Calculated properties

HfMoN2 (space group P-3m1) | PET-OMAD-S (machine-learned potential) | min. optical phonon freq. at Γ (imag. as negative): 133.9 cm^-1
ZrCo3P2 (space group P6/mmm) | PET-OMat-S (machine-learned potential) | min. optical phonon freq. at Γ (imag. as negative): 81.09 cm^-1
MgCdTe2 (space group P4/mmm), -1.5% uniaxial strain along [001] | r²SCAN | min. optical phonon freq. at Γ (imag. as negative): 29.01 cm^-1
3R-tungsten(IV) sulfide, (0001)-plane biaxial strain: -2.25%, cell clamped out of plane | PBE+D3(BJ) | min. optical phonon freq. at Γ (imag. as negative): 301.4 cm^-1 | one-third of the trace of the high-frequency dielectric tensor: 11.83 | orientationally averaged refractive index in the long-wavelength limit: 3.439 | birefringence Δn (n_e − n_o): -1.030 [measured: WS2 (P63/mmc): size of the birefringence 1.31 (roughly, optically negative, for light of 1,550 nm, by spectroscopic ellipsometry, on exfoliated multilayer flakes); unstrained WS2 (3R, R3m): electronic permittivity 6.8 (along c, 77 K, derived from reflectance at 0.83 um, liquid-nitrogen temperature); unstrained WS2 (P63/mmc): refractive index 3.75 (at 1550 nm, in the basal plane, spectroscopic ellipsometry)]
InGa5PAs5 (space group No. 8) | GFN1-xTB (tight binding) | min. optical phonon freq. at Γ (imag. as negative): 34.47 cm^-1
MgZnSe2 (space group No. 166), -1% uniaxial strain parallel to [0001] | PBEsol | min. optical phonon freq. at Γ (imag. as negative): 68.21 cm^-1
WVSi4 (space group No. 141) | MACE-MPA-0 (machine-learned potential) | min. optical phonon freq. at Γ (imag. as negative): 121.6 cm^-1
InN (space group F-43m), +2% uniaxial strain along [111] | SCAN | min. optical phonon freq. at Γ (imag. as negative): 452.2 cm^-1
SnGeSe2, two-dimensional crystal | PBEsol | min. optical phonon freq. at Γ (imag. as negative): 58.46 cm^-1
Zn2SSe (space group No. 156), -3% isotropic strain within the (0001) plane | PBE | min. optical phonon freq. at Γ (imag. as negative): 56.73 cm^-1 | one-third of the trace of the high-frequency dielectric tensor: 6.508
Mg2TiO4 (space group Fd-3m), on the lattice of Mg2SiO4 | PBEsol | min. optical phonon freq. at Γ (imag. as negative): 200.4 cm^-1 | one-third of the trace of the high-frequency dielectric tensor: 3.769 | orientationally averaged refractive index in the long-wavelength limit: 1.941 | birefringence Δn (n_e − n_o): 0.000 [measured: unstrained Mg2TiO4 (cubic, Fd-3m): refractive index 1.959 (at 589 nm)]
InGaAs2 (space group No. 160), constrained to the InGaSb2 lattice | CHGNet 0.3.0 (machine-learned potential) | min. optical phonon freq. at Γ (imag. as negative): 38.79 cm^-1
PdNiSi (space group F-43m) | PBEsol | min. optical phonon freq. at Γ (imag. as negative): 211.2 cm^-1
MgCdHgTe3 (space group No. 156) | r2SCAN+rVV10 | min. optical phonon freq. at Γ (imag. as negative): 20.78 cm^-1
B2 ScRu (space group Pm-3m), +1.5% uniaxial strain along [110] | SevenNet-l3i5 (machine-learned potential) | min. optical phonon freq. at Γ (imag. as negative): 163.2 cm^-1
hafnium zirconate (space group No. 59), (001)-plane biaxial strain: +2%, cell clamped out of plane | PBEsol | min. optical phonon freq. at Γ (imag. as negative): -68.05 cm^-1 | one-third of the trace of the high-frequency dielectric tensor: 5.375 | orientationally averaged refractive index in the long-wavelength limit: 2.318
Cd2Zn2S3Se (space group P3m1) | MACE-MPA-0 (machine-learned potential) | min. optical phonon freq. at Γ (imag. as negative): 31.84 cm^-1
TiW (space group No. 65) | PBEsol | min. optical phonon freq. at Γ (imag. as negative): 153.7 cm^-1
Al3P2As (space group No. 156), +2.25% isotropic strain within the (10-10) plane | GFN1-xTB (tight binding) | min. optical phonon freq. at Γ (imag. as negative): 61.88 cm^-1
La2BiSb3 (space group No. 39) | PET-MAD-S 1.6 (machine-learned potential) | min. optical phonon freq. at Γ (imag. as negative): -31.38 cm^-1
La2NiInSb4 (space group No. 115) | PBE | min. optical phonon freq. at Γ (imag. as negative): -58.41 cm^-1
HfW3C2 (space group No. 194) | vdW-DF-cx | min. optical phonon freq. at Γ (imag. as negative): 10.23 cm^-1
MoPtSe4 (space group No. 12) | GFN1-xTB (tight binding) (remark: doubtful: it relaxed to a cell whose proportions differ from the given one's by over 8%) | min. optical phonon freq. at Γ (imag. as negative): -98.36 cm^-1
NbSiC2 (space group No. 156) | PET-OMat-S (machine-learned potential) | min. optical phonon freq. at Γ (imag. as negative): 65.72 cm^-1
Mo4SSe4Te3 (space group No. 156), +2% isotropic strain within the (0001) plane | PBE+D3(BJ) | min. optical phonon freq. at Γ (imag. as negative): 18.75 cm^-1
PdAl2 (space group No. 225) | r²SCAN | min. optical phonon freq. at Γ (imag. as negative): 242.7 cm^-1
CaMg2Bi2 (space group No. 164), -0.5% uniaxial strain parallel to [1-100] | PBEsol | min. optical phonon freq. at Γ (imag. as negative): 55.78 cm^-1
WZ aluminium arsenide, +2% isotropic strain within the (0001) plane | CHGNet 0.3.0 (machine-learned potential) | min. optical phonon freq. at Γ (imag. as negative): 30.43 cm^-1
Nb6PtAl (space group No. 200) | PET-OMat-S (machine-learned potential) | min. optical phonon freq. at Γ (imag. as negative): 102.0 cm^-1
wurtzite magnesium telluride (space group No. 186), +0.8% uniaxial strain parallel to [0001] | PBE | min. optical phonon freq. at Γ (imag. as negative): 39.67 cm^-1 | one-third of the trace of the high-frequency dielectric tensor: 5.540 | orientationally averaged refractive index in the long-wavelength limit: 2.354 | birefringence Δn (n_e − n_o): 0.025
gallium mononitride (space group No. 166) | PBE | min. optical phonon freq. at Γ (imag. as negative): 110.9 cm^-1
CrCoF2Cl2 (space group No. 65) | MACE-MPA-0 (machine-learned potential) | min. optical phonon freq. at Γ (imag. as negative): 107.3 cm^-1